Simulation summary

[r2SCAN+rVV10] W2SeS2Te (Cm, #8), uniaxially strained by +0.5% along [001]: average volume per atom = 20.8 Å^3/atom
[HSE12s+SOC] AlPt3Hf2 (R-3m, #166): average volume per atom = 16.7 Å^3/atom
[SCAN+rVV10] NbBa2O4 (I4/mmm, #139): average volume per atom = 15.9 Å^3/atom
[PBEsol] ZnZr2La (P4/mmm, #123): average volume per atom = 22.2 Å^3/atom
[vdW-DF-cx] AgCaSb (F-43m, #216): average volume per atom = 25.5 Å^3/atom [observed: AgCaSb (Pnma): volume 24.75 Å³/atom (diffraction)]
[LDA] ordered Zn0.5Mg0.5O (Pmmn, #59): average volume per atom = 9.2 Å^3/atom
[HSE06] AlWTaTi (F-43m, #216): average volume per atom = 16.2 Å^3/atom
[PBE0] elpasolite YLiCs2Br6: average volume per atom = 34.4 Å^3/atom
[HSE06] WIr2Ni (P4/mmm): average volume per atom = 13.6 Å^3/atom
[vdW-DF2] In (I4/mmm, #139), uniaxially strained by +1.6% along [110]: average volume per atom = 34.5 Å^3/atom [observed: unstrained In (I4/mmm): volume 25.49 Å³/atom (diffraction)]
[MS0] MoGe2 (P6222): average volume per atom = 14.9 Å^3/atom [observed: MoGe2 (Pnma): volume 15.65 Å³/atom (diffraction)]
[GFN1-xTB (tight binding)] Ni3RuSi8 (Pm-3m, #221), +0.8% (001) biaxial strain: average volume per atom = 15.2 Å^3/atom
[BEEF-vdW] MgSnTe2 (P3m1): average volume per atom = 35.9 Å^3/atom
[LDA] Ga4PAsSb2 (Pmm2, #25): average volume per atom = 24.2 Å^3/atom
[PBEsol] BeSnPAs (I212121): average volume per atom = 20.7 Å^3/atom
[WC] AgAuSn2 (P4/mmm): average volume per atom = 21.3 Å^3/atom
[LDA] TiHfP (P-62m, #189): average volume per atom = 15.3 Å^3/atom
[SG4] ordered Mg0.75Hg0.25Te (P-43m, #215): average volume per atom = 33.5 Å^3/atom
[LDA] B2 CoAl (Pm-3m): average volume per atom = 10.9 Å^3/atom
[PET-OMat-S (machine-learned potential)] CoSi2 (P4/mmm, #123): average volume per atom = 12.7 Å^3/atom [observed: CoSi2 (Fm-3m): volume 12.87 Å³/atom (diffraction)]
[GFN1-xTB (tight binding)] Ga3AlP2As2 (P3m1, #156), at 4 GPa: average volume per atom = 21.5 Å^3/atom
[vdW-DF3-opt1] V2S (P4/nmm, #129): average volume per atom = 13.8 Å^3/atom
[PET-OMat-S (machine-learned potential)] CuPt-ordered In0.5Al0.5P, at 1.5 GPa: average volume per atom = 23.0 Å^3/atom
[vdW-DF3-opt1] Zr4Se3S (I4mm): average volume per atom = 19.3 Å^3/atom